Computed values

Formula  Space group  System  measured  Theory  Remark  Result
ordered Sc₀.₅In₀.₅N  R-3m, no. 166  under biaxial strain of -2.4% in the (10-10) plane  -  PBEsol on HSE06 bands + spin-orbit coupling  -  electron mobility at 300 K (mean over directions) 123.2 cm²/(V s); electron mobility at 300 K (in the strained plane, on average) 133.2 cm²/(V s); electron mobility at 300 K (normal to the strained plane) 103.1 cm²/(V s); hole mobility at 300 K (mean over directions) 184.2 cm²/(V s); hole mobility at 300 K (in the strained plane, on average) 214.2 cm²/(V s); hole mobility at 300 K (normal to the strained plane) 124.3 cm²/(V s)
zinc blende ZnS  F-43m, no. 216  pressure: 5 GPa  ZnS (zincblende, F-43m) at ambient pressure: electron mobility = 0.014 m²/(V s) (293 K); ZnS (β, zincblende, F-43m) at ambient pressure: hole mobility = 10 cm²/(V s)  PBEsol on HSE06 bands + spin-orbit coupling  -  electron mobility at 300 K (mean over directions) 494.1 cm²/(V s); hole mobility at 300 K (mean over directions) 59.69 cm²/(V s)
GaBP₂  P3m1, no. 156  under biaxial strain of +1% in the (0001) plane  -  PBEsol on HSE06 bands + spin-orbit coupling  -  electron mobility at 300 K (mean over directions) 359.6 cm²/(V s); electron mobility at 300 K (in the strained plane, on average) 369.3 cm²/(V s); electron mobility at 300 K (normal to the strained plane) 340.2 cm²/(V s); hole mobility at 300 K (mean over directions) 571.9 cm²/(V s); hole mobility at 300 K (in the strained plane, on average) 669.7 cm²/(V s); hole mobility at 300 K (normal to the strained plane) 376.4 cm²/(V s)
wurtzite cadmium(II) sulfide  P6₃mc, no. 186  -  electron mobility = 0.034 m²/(V s) (300 K, pure), electron mobility = 265 cm²/(V s) (in the basal plane, 295 K, drift mobility, time of flight), electron mobility = 0.034 m²/(V s) (300 K, intrinsic), hole mobility = 0.005 m²/(V s), or 50 cm²/(V s) (300 K, pure), hole mobility = 15 cm²/(V s) (in the basal plane, 295 K, drift mobility, time of flight)  PBEsol on HSE06 bands + spin-orbit coupling  -  electron mobility at 300 K (mean over directions) 384.2 cm²/(V s); electron mobility at 300 K (in the basal plane) 391.7 cm²/(V s); electron mobility at 300 K (along c) 369.3 cm²/(V s); hole mobility at 300 K (mean over directions) 25.18 cm²/(V s); hole mobility at 300 K (in the basal plane) 27.89 cm²/(V s); hole mobility at 300 K (along c) 19.76 cm²/(V s)
SrAlGeH  P3m1  +1% biaxial strain in the (0001) plane  -  PBEsol on HSE06 bands + spin-orbit coupling  -  electron mobility at 300 K (mean over directions) 202.0 cm²/(V s); electron mobility at 300 K (in the strained plane, on average) 270.0 cm²/(V s); electron mobility at 300 K (normal to the strained plane) 66.00 cm²/(V s); hole mobility at 300 K (mean over directions) 226.5 cm²/(V s); hole mobility at 300 K (in the strained plane, on average) 259.3 cm²/(V s); hole mobility at 300 K (normal to the strained plane) 160.8 cm²/(V s)
ZB gallium(III) arsenide  -  -  electron mobility = 8500 cm²/(V s) (300 K, handbook's upper value for pure samples), hole mobility = 400 cm²/(V s) (bulk)  PBEsol on HSE06 bands + spin-orbit coupling  -  electron mobility at 300 K (mean over directions) 9124 cm²/(V s); electron mobility at 300 K (along the stress) 9124 cm²/(V s); electron mobility at 300 K (across the stress, on average) 9124 cm²/(V s); hole mobility at 300 K (mean over directions) 401.8 cm²/(V s); hole mobility at 300 K (along the stress) 401.8 cm²/(V s); hole mobility at 300 K (across the stress, on average) 401.8 cm²/(V s)
zinc blende ZnSe  -  -  electron mobility = 540 cm²/(V s) (300 K, drift mobility, purest material), hole mobility = 28 cm²/(V s) (zincblende, 300 K, intrinsic)  PBEsol on HSE06 bands + spin-orbit coupling  -  electron mobility at 300 K (mean over directions) 793.5 cm²/(V s); electron mobility at 300 K (in the strained plane, on average) 793.5 cm²/(V s); electron mobility at 300 K (normal to the strained plane) 793.5 cm²/(V s); hole mobility at 300 K (mean over directions) 77.73 cm²/(V s); hole mobility at 300 K (in the strained plane, on average) 77.73 cm²/(V s); hole mobility at 300 K (normal to the strained plane) 77.73 cm²/(V s)
HfSiC2  P3m1  -0.8% biaxial strain in the (0001) plane  -  PBEsol on HSE06 bands + spin-orbit coupling  -  electron mobility at 300 K (mean over directions) 561.0 cm²/(V s); electron mobility at 300 K (in the strained plane, on average) 777.7 cm²/(V s); electron mobility at 300 K (normal to the strained plane) 127.5 cm²/(V s); hole mobility at 300 K (mean over directions) 71.30 cm²/(V s); hole mobility at 300 K (in the strained plane, on average) 87.55 cm²/(V s); hole mobility at 300 K (normal to the strained plane) 38.80 cm²/(V s)
InAlPAs  Pmm2, no. 25  under biaxial strain of -1.5% in the (001) plane  -  PBEsol on HSE06 bands + spin-orbit coupling  -  electron mobility at 300 K (mean over directions) 373.7 cm²/(V s); electron mobility at 300 K (in the strained plane, on average) 307.4 cm²/(V s); electron mobility at 300 K (normal to the strained plane) 506.1 cm²/(V s); hole mobility at 300 K (mean over directions) 275.1 cm²/(V s); hole mobility at 300 K (in the strained plane, on average) 312.5 cm²/(V s); hole mobility at 300 K (normal to the strained plane) 200.3 cm²/(V s)
ZnGeN2  R-3m  -  ZnGeN2 (alloy, P63mc): electron mobility = 17 cm²/(V s) (film, 295 K, Hall mobility, Hall effect); ZnGeN2 (phase not stated): electron mobility = 17 cm²/(V s) (298 K, Hall mobility, highest among MOCVD films on sapphire, unintentional n-type 2e18-2e19 cm-3)  PBEsol on HSE06 bands + spin-orbit coupling  doubtful  electron mobility at 300 K (mean over directions) 219.2 cm²/(V s); electron mobility at 300 K (in the basal plane) 234.4 cm²/(V s); electron mobility at 300 K (along c) 188.7 cm²/(V s); hole mobility at 300 K (mean over directions) 64.83 cm²/(V s); hole mobility at 300 K (in the basal plane) 51.73 cm²/(V s); hole mobility at 300 K (along c) 91.03 cm²/(V s)
ScGaAl₂N₄  P-42m, no. 111  under biaxial strain of +3.6% in the (001) plane  -  PBEsol on HSE06 bands + spin-orbit coupling  -  electron mobility at 300 K (mean over directions) 817.8 cm²/(V s); electron mobility at 300 K (in the strained plane, on average) 806.5 cm²/(V s); electron mobility at 300 K (normal to the strained plane) 840.3 cm²/(V s)
Mg2Si  Fm-3m  +2% uniaxial strain along [111]  unstrained Mg2Si (Fm-3m): hole mobility = 65 cm²/(V s) (300 K, Hall mobility); unstrained Mg2Si (antifluorite, Fm-3m): electron mobility = 400 cm²/(V s)  PBEsol on HSE06 bands + spin-orbit coupling  -  electron mobility at 300 K (mean over directions) 439.0 cm²/(V s); electron mobility at 300 K (along the stress) 617.3 cm²/(V s); electron mobility at 300 K (across the stress, on average) 349.8 cm²/(V s); hole mobility at 300 K (mean over directions) 184.8 cm²/(V s); hole mobility at 300 K (along the stress) 67.79 cm²/(V s); hole mobility at 300 K (across the stress, on average) 243.4 cm²/(V s)
zinc-blende AlAs  F-43m  +1% uniaxial strain along [111]  unstrained AlAs (F-43m): electron mobility = 294 cm²/(V s) (295 K, Hall mobility); unstrained AlAs (zincblende, F-43m): hole mobility = 100 cm²/(V s)  PBEsol on HSE06 bands + spin-orbit coupling  -  electron mobility at 300 K (mean over directions) 441.2 cm²/(V s); electron mobility at 300 K (along the stress) 480.9 cm²/(V s); electron mobility at 300 K (across the stress, on average) 421.3 cm²/(V s); hole mobility at 300 K (mean over directions) 240.3 cm²/(V s); hole mobility at 300 K (along the stress) 100.2 cm²/(V s); hole mobility at 300 K (across the stress, on average) 310.3 cm²/(V s)
cesium auride  Pm-3m, no. 221  under biaxial strain of -0.5% in the (001) plane  -  PBEsol on HSE06 bands + spin-orbit coupling  -  electron mobility at 300 K (mean over directions) 172.1 cm²/(V s); electron mobility at 300 K (in the strained plane, on average) 167.6 cm²/(V s); electron mobility at 300 K (normal to the strained plane) 181.2 cm²/(V s); hole mobility at 300 K (mean over directions) 409.6 cm²/(V s); hole mobility at 300 K (in the strained plane, on average) 411.7 cm²/(V s); hole mobility at 300 K (normal to the strained plane) 405.6 cm²/(V s)
YAlN2  P3m1  -2% biaxial strain in the (0001) plane  -  PBEsol on HSE06 bands + spin-orbit coupling  -  electron mobility at 300 K (mean over directions) 353.0 cm²/(V s); electron mobility at 300 K (in the strained plane, on average) 370.9 cm²/(V s); electron mobility at 300 K (normal to the strained plane) 317.3 cm²/(V s); hole mobility at 300 K (mean over directions) 23.90 cm²/(V s); hole mobility at 300 K (in the strained plane, on average) 27.07 cm²/(V s); hole mobility at 300 K (normal to the strained plane) 17.56 cm²/(V s)
RbYS₂  R-3m, no. 166  -  -  PBEsol on HSE06 bands + spin-orbit coupling  -  electron mobility at 300 K (mean over directions) 35.25 cm²/(V s); electron mobility at 300 K (in the basal plane) 38.60 cm²/(V s); electron mobility at 300 K (along c) 28.53 cm²/(V s)
cubic BAs  F-43m  -  -  PBEsol on HSE06 bands + spin-orbit coupling  -  electron mobility at 300 K (mean over directions) 1334 cm²/(V s); electron mobility at 300 K (in the strained plane, on average) 1334 cm²/(V s); electron mobility at 300 K (normal to the strained plane) 1334 cm²/(V s); hole mobility at 300 K (mean over directions) 2143 cm²/(V s); hole mobility at 300 K (in the strained plane, on average) 2143 cm²/(V s); hole mobility at 300 K (normal to the strained plane) 2143 cm²/(V s)
LiC  Immm, no. 71  -  -  PBEsol on HSE06 bands + spin-orbit coupling  -  electron mobility at 300 K (mean over directions) 89.46 cm²/(V s); electron mobility at 300 K (in the strained plane, on average) 82.91 cm²/(V s); electron mobility at 300 K (normal to the strained plane) 102.6 cm²/(V s)
ordered Cd₀.₅Zn₀.₅Se  P-4m2, no. 115  -  -  PBEsol on HSE06 bands + spin-orbit coupling  -  electron mobility at 300 K (mean over directions) 752.7 cm²/(V s); electron mobility at 300 K (in the basal plane) 758.2 cm²/(V s); electron mobility at 300 K (along c) 741.8 cm²/(V s); electron mobility at 300 K (along the stress) 741.8 cm²/(V s); electron mobility at 300 K (across the stress, on average) 758.2 cm²/(V s); hole mobility at 300 K (mean over directions) 69.28 cm²/(V s)
w-boron nitride  -  under biaxial strain of +1.6% in the (11-20) plane  unstrained BN (cubic, F-43m): electron mobility = 200 cm²/(V s) (300 K), hole mobility = 500 cm²/(V s) (300 K)  PBEsol on HSE06 bands + spin-orbit coupling  -  electron mobility at 300 K (mean over directions) 1759 cm²/(V s); electron mobility at 300 K (in the strained plane, on average) 1730 cm²/(V s); electron mobility at 300 K (normal to the strained plane) 1818 cm²/(V s); hole mobility at 300 K (mean over directions) 567.1 cm²/(V s); hole mobility at 300 K (in the strained plane, on average) 323.2 cm²/(V s); hole mobility at 300 K (normal to the strained plane) 1055 cm²/(V s)
ordered Mg₀.₅Zn₀.₅O  R3m, no. 160  under uniaxial strain of +1.5% in the [11-20] direction  -  PBEsol on HSE06 bands + spin-orbit coupling  -  electron mobility at 300 K (mean over directions) 203.8 cm²/(V s); electron mobility at 300 K (along the stress) 214.3 cm²/(V s); electron mobility at 300 K (across the stress, on average) 198.5 cm²/(V s)
MgZnSSe  Pmm2  +2.4% biaxial strain in the (010) plane  -  PBEsol on HSE06 bands + spin-orbit coupling  -  electron mobility at 300 K (mean over directions) 319.4 cm²/(V s); electron mobility at 300 K (in the strained plane, on average) 336.0 cm²/(V s); electron mobility at 300 K (normal to the strained plane) 286.1 cm²/(V s); hole mobility at 300 K (mean over directions) 37.55 cm²/(V s); hole mobility at 300 K (in the strained plane, on average) 15.47 cm²/(V s); hole mobility at 300 K (normal to the strained plane) 81.72 cm²/(V s)
MgO  Fm-3m  +2.25% shear strain between [001] and [110]  unstrained MgO (Fm-3m): electron mobility = 10 cm²/(V s)  PBEsol on HSE06 bands + spin-orbit coupling  -  electron mobility at 300 K (mean over directions) 291.6 cm²/(V s)
rock salt strontium telluride  -  pressure: 0.5 GPa  -  PBEsol on HSE06 bands + spin-orbit coupling  -  electron mobility at 300 K (mean over directions) 75.42 cm²/(V s); hole mobility at 300 K (mean over directions) 57.54 cm²/(V s)
silicon carbide  P3m1, no. 156  under biaxial strain of -0.75% in the (0001) plane  unstrained SiC (4H): electron mobility = 1000 cm²/(V s) (bulk mobility, upper value); unstrained SiC (phase not stated): hole mobility = 115 cm²/(V s)  PBEsol on HSE06 bands + spin-orbit coupling  -  electron mobility at 300 K (mean over directions) 757.0 cm²/(V s); electron mobility at 300 K (in the strained plane, on average) 611.8 cm²/(V s); electron mobility at 300 K (normal to the strained plane) 1047 cm²/(V s); hole mobility at 300 K (mean over directions) 116.6 cm²/(V s); hole mobility at 300 K (in the strained plane, on average) 173.9 cm²/(V s); hole mobility at 300 K (normal to the strained plane) 2.082 cm²/(V s)
CuAu-ordered GaAlN2  P-4m2  -  Al0.5Ga0.5N (alloy, P63mc): electron mobility = 74 cm²/(V s) (film, 4.4e+18 carriers per cm³, n-type, Si-In co-doped), electron mobility = 33.6 cm²/(V s) (film, doped, 1.4e+18 carriers per cm³, 295 K, Hall mobility, van der Pauw Hall effect); Al0.5Ga0.5N (alloy, wurtzite, P63mc): hole mobility = 2.7 cm²/(V s) (film, 2.2e+17 carriers per cm³, p-type, Mg-doped, on AlN/sapphire template)  PBEsol on HSE06 bands + spin-orbit coupling  -  electron mobility at 300 K (mean over directions) 944.1 cm²/(V s); electron mobility at 300 K (in the basal plane) 1008 cm²/(V s); electron mobility at 300 K (along c) 816.6 cm²/(V s); hole mobility at 300 K (mean over directions) 63.26 cm²/(V s); hole mobility at 300 K (in the basal plane) 67.36 cm²/(V s); hole mobility at 300 K (along c) 55.06 cm²/(V s)
orthorhombic silicon disulfide  -  under uniaxial strain of +3.6% in the [100] direction  -  PBEsol on HSE06 bands + spin-orbit coupling  -  electron mobility at 300 K (mean over directions) 68.80 cm²/(V s); electron mobility at 300 K (along the stress) 82.77 cm²/(V s); electron mobility at 300 K (across the stress, on average) 61.82 cm²/(V s); hole mobility at 300 K (mean over directions) 28.88 cm²/(V s); hole mobility at 300 K (along the stress) 35.30 cm²/(V s); hole mobility at 300 K (across the stress, on average) 25.67 cm²/(V s)
beta-potassium bismuth sulfide  -  -  -  PBEsol on HSE06 bands + spin-orbit coupling  -  electron mobility at 300 K (mean over directions) 67.85 cm²/(V s); electron mobility at 300 K (in the basal plane) 91.49 cm²/(V s); electron mobility at 300 K (along c) 20.56 cm²/(V s)
GaAlPSb  Pmm2, no. 25  under uniaxial strain of -3.6% in the [010] direction  -  PBEsol on HSE06 bands + spin-orbit coupling  -  electron mobility at 300 K (mean over directions) 1590 cm²/(V s); electron mobility at 300 K (along the stress) 1064 cm²/(V s); electron mobility at 300 K (across the stress, on average) 1853 cm²/(V s); hole mobility at 300 K (mean over directions) 620.6 cm²/(V s); hole mobility at 300 K (along the stress) 1298 cm²/(V s)
zinc blende ZnO  -  under uniaxial strain of -2% in the [001] direction  unstrained ZnO (wurtzite, P63mc): electron mobility = 200 cm²/(V s) (bulk)  PBEsol on HSE06 bands + spin-orbit coupling  -  electron mobility at 300 K (mean over directions) 305.7 cm²/(V s); electron mobility at 300 K (along the stress) 307.1 cm²/(V s); electron mobility at 300 K (across the stress, on average) 305.0 cm²/(V s)
B₂NP  I-42d, no. 122  under biaxial strain of +1% in the (110) plane  -  PBEsol on HSE06 bands + spin-orbit coupling  -  electron mobility at 300 K (mean over directions) 618.1 cm²/(V s); electron mobility at 300 K (in the strained plane, on average) 582.0 cm²/(V s); electron mobility at 300 K (normal to the strained plane) 690.4 cm²/(V s); hole mobility at 300 K (in the strained plane, on average) 103.0 cm²/(V s); hole mobility at 300 K (normal to the strained plane) 166.8 cm²/(V s)
SnGeO4  I-4m2  -1.5% biaxial strain in the (100) plane  -  PBEsol on HSE06 bands + spin-orbit coupling  -  electron mobility at 300 K (mean over directions) 209.3 cm²/(V s); electron mobility at 300 K (in the strained plane, on average) 218.2 cm²/(V s); electron mobility at 300 K (normal to the strained plane) 191.3 cm²/(V s)